Computed values

ClH [Pnma] by HSE06+D3 (remark: doubtful: two programs disagree under rev-vdW-DF2) => mean atomic volume 20.7 Å³ per atom; vs expt.: ClH (Cmc21): volume = 19.77 Å³/atom (diffraction)